Calculated properties

| crystal | symmetry | case | functional | remark | result | measured |
|---|---|---|---|---|---|---|
| TiGeO$_{4}$ | P$\bar{4}$2$_{1}$m | - | DFT (r2SCAN) | - | cell length a 4.496 angstrom; cell length c 5.885 angstrom | - |
| spinel ZnIn2O4 | Fd-3m | Ge substituting for In, 25% Ge | DFT-PBEsol | - | cell length a 8.853 angstrom; mean dopant-site bond length (CN = 6) 2.005 angstrom; change in cell volume per atom -2.155 % | - |
| Sb$_{2}$Ge$_{2}$Se$_{5}$ | P$\bar{3}$m1 | - | DFT (r2SCAN) | - | directionally averaged hole effective mass (harmonic mean) 0.128 m_e | - |
| Ta6O | C2/m | neutral O vacancy, 28-atom cell | DFT-PBEsol | - | DOS near E$_{F}$ (about ±0.4 eV) 0.762 states/eV per atom | - |
| thortveitite-type indium pyrosilicate(110) | - | film 10.5 angstroms in thickness | DFT-PBE | - | mean nearest-neighbor separation 1.736 angstrom; film thickness (nucleus to nucleus) 9.617 angstrom; smallest interatomic separation 1.629 angstrom | - |
| BaSrZrGeO$_{6}$ | F$\bar{4}$3m | neutral Sr$_{\mathrm{Ba}}$, simulation box of 40 atoms | DFT-PBEsol | - | calculated largest E$_{g}$ near the Fermi energy 4.061 eV; calculated energy gap between occupied and unoccupied states 4.061 eV | - |
| ordered Hg$_{0.25}$Zn$_{0.75}$S(11$\bar{2}$0) | P3m1 | film 3.9 angstroms in thickness | PBE+D3(BJ) | - | electron affinity 3.61 eV | - |
| L11 NiCu(10$\bar{1}$0) | - | film 4.3 angstroms in thickness | DFT-PBEsol | - | surface energy γ 2.35 J/m^2 | - |
| PtPdTe$_{4}$ | P2$_{1}$/c | neutral V$_{\mathrm{Pt}}$, supercell size: 24 atoms, reference: pure elements | PET-MAD-S 1.6 (machine-learned potential) | - | formation energy E$_{f}$ 0.40 eV | - |
| ZrPtGe$_{2}$(100) | Pmn2$_{1}$ | film 8.2 angstroms in thickness | MS2 | doubtful: it includes the strain energy of another functional's geometry | surface energy γ 1.43 J/m^2 | - |
| TiSiC$_{2}$(10$\bar{1}$0) | P6$_{3}$mc | film 11.2 angstroms in thickness | DFT-PBEsol | - | mean nearest-neighbor separation 1.898 angstrom; film thickness (nucleus to nucleus) 10.44 angstrom; smallest interatomic separation 1.785 angstrom | - |
| AgCu$_{7}$O$_{4}$ | P2/m | Cl$_{\mathrm{O}}$ (4-fold site), 1 out of 8 | mBJ | - | calculated largest E$_{g}$ near the Fermi energy 0.622 eV; calculated energy gap between occupied and unoccupied states 0.000 eV | - |
| chalcopyrite cadmium germanium diarsenide(110) | - | film 16.8 angstroms in thickness | DFT-PBE | doubtful: it includes the strain energy of another functional's geometry | surface energy γ 0.46 J/m^2 | - |
| gallium(III) phosphide (GaP) | I$\bar{4}$m2 | Sn$_{\mathrm{Ga}}$, (001)-oriented, in-plane biaxial strain of +2.4%, 1 of 16 sites doped | PBEsol+D3 | doubtful: it includes the strain energy of another functional's geometry | energy of substitution 1.56 eV | - |
| Cu$_{2}$GaBSe$_{4}$ | I$\bar{4}$ | - | PBE+D3(BJ) | - | θ$_{D}$ from the mean sound velocity 304.0 K | - |
| LiSrAlIn$_{2}$P$_{4}$ | P$\bar{4}$2m | - | PET-OMat-S (machine-learned potential) | - | incompressibility 50 GPa | - |
| Ni$_{2}$CuSn | Ama2 | - | PET-OMat-S (machine-learned potential) | - | isotropic shear modulus μ (Hill approximation) 51.09 GPa; Young's modulus (Voigt–Reuss–Hill average) 137.4 GPa; VRH Poisson's ratio 0.345; longitudinal sound velocity v$_{l}$ (polycrystalline) 4.807 km s⁻¹; isotropic aggregate V$_{S}$ 2.340 km s⁻¹; θ$_{D}$ from the mean sound velocity 330.1 K | - |
| HfRhGa(10$\bar{1}$0) | P$\bar{6}$2m | film 18.8 angstroms in thickness | DFT-PBE | - | surface energy γ 1.95 J/m^2 | - |
| ScSbSe$_{2}$Te | R3m | 2D sheet, 2L | PBE+D3(BJ) | - | energy of cleavage 0.73 J/m^2 | - |
| CdSnS2 | R3m | - | r²SCAN+D3(BJ) | - | cell length a 4.048 angstrom; cell length c 23.23 angstrom; calculated density 4.462 g/cc; mean nearest-neighbor separation 2.538 angstrom; average spacing between adjacent layers 7.742 angstrom | - |
| ZnGeHfSnO$_{6}$ | R3 | - | DFT (r2SCAN) | - | calculated energy gap 2.29 eV | - |
| GaAl$_{2}$As$_{2}$P | Cm | - | MS2 | - | calculated energy gap 1.76 eV | - |
| CaLa$_{3}$In$_{4}$ | I4mm | - | DFT-PBEsol | - | calculated density 6.623 g/cc; mean nearest-neighbor separation 3.217 angstrom; cell length a 7.176 angstrom; cell length c 8.921 angstrom; average distance from Ca to its 12 nearest neighbors 3.474 angstrom; average distance from La to its 12 nearest neighbors 3.479 angstrom | - |
| Si$_{2}$CGe | P$\bar{4}$m2 | neutral Ge$_{\mathrm{Si}}$, -1% biaxial strain in the (001) plane of the ordered structure, 32-atom supercell | DFT-PBEsol | - | DOS near E$_{F}$ (about ±0.4 eV) 0.204 states/eV per atom | - |
| P-gold monobromide | - | 2D sheet, 3L | rev-vdW-DF2 | - | ionization energy 5.49 eV | - |
| ordered IrIn$_{1.25}$Ga$_{0.75}$ | P$\bar{4}$3m | Cd$_{\mathrm{Ga}}$, 1 out of 6 | DFT-PBEsol | - | energy of substitution 0.60 eV | - |
| 2H-tungsten telluride | - | 2D sheet, 4L | MS2 | - | electron affinity 3.82 eV | - |
| ordered In$_{0.5}$Ga$_{0.5}$S | R3m | - | PBE+D3(BJ) | - | formation energy -0.62 eV per atom | - |
| MgLaAuAl(110) | F$\bar{4}$3m | film 7.6 angstroms in thickness | revPBE | - | DOS near E$_{F}$ (about ±0.2 eV) 0.752 states/eV per atom | - |
| Ni$_{2}$Cu$_{3}$ | C2/m | - | EAM (force field) | without LO-TO splitting | highest Γ-point phonon frequency 254 cm-1 | - |
| brookite (titania) | - | - | DFT (r2SCAN) | - | volume 10.7 Å^3/atom | volume = 10.72 Å³/atom (diffraction) |
| Na$_{3}$BiO$_{4}$ | P2/c | - | PBE0@PBE | doubtful | calculated largest E$_{g}$ near the Fermi energy 3.327 eV | band gap = 2.61 eV (monoclinic, powder) |